optPBE-vdW run on AlS (aluminum sulfide) (space group P63/mmc), under 6 GPa finished: volume = 20 Å³ per atom
HSE run on YZn3As3 (space group P63/mmc) finished: volume = 22 Å³ per atom
PBEsol0 run on PbTe (space group P63/mmc), +1.6% uniaxial strain along [11-20] finished: volume = 34 Å³ per atom [experiment: unstrained PbTe (Fm-3m): volume 33.61 Å³/atom (298 K, diffraction)]
PET-OMAD-S (machine-learned potential) run on Mo2AuC (space group P63/mmc) finished: volume = 14 Å³ per atom
SCAN+rVV10 run on S1 Se1 Si1 (space group P21) finished: volume = 25 Å³ per atom
r²SCAN run on YAlN2 (yttrium aluminum nitride) (space group P3m1), under biaxial strain of -0.5% in the (10-10) plane finished: volume = 14 Å³ per atom
r²SCAN+rVV10 run on Sr2Ag4AlPbGe2 (space group C2) finished: volume = 23 Å³ per atom
r²SCAN run on chalcopyrite MgSnAs2 finished: volume = 28 Å³ per atom
GGA-PBEsol run on MgHgZn3S3Te2 (space group Cm) finished: volume = 24 Å³ per atom
rVV10 run on In4 S1 Se5 (space group Cm) finished: volume = 26 Å³ per atom
rev-vdW-DF2 run on 2H-WSe2 (space group P63/mmc), under uniaxial strain of +3% in the [11-20] direction finished: volume = 21 Å³ per atom [experiment: unstrained WSe2 (P63/mmc): volume 20.26 Å³/atom (diffraction)]
BEEF-vdW run on HfZrTiSe6 (hafnium zirconium titanium selenide) (space group P312), under 1 GPa finished: volume = 25 Å³ per atom
vdW-DF3-opt1 run on intermetallic Ta3NbW4 (space group P4/mmm) finished: volume = 17 Å³ per atom
HISS+SOC run on Cd2 S1 Se2 Zn1 (space group Imm2) finished: volume = 25 Å³ per atom
SevenNet-l3i5+D3(BJ) (machine-learned potential) run on Ba2CuNiO4 (barium copper nickel oxide) (space group C2/m) finished: volume = 16 Å³ per atom
WC run on Sc2FeCuCo4C2 (space group I4/mmm) finished: volume = 11 Å³ per atom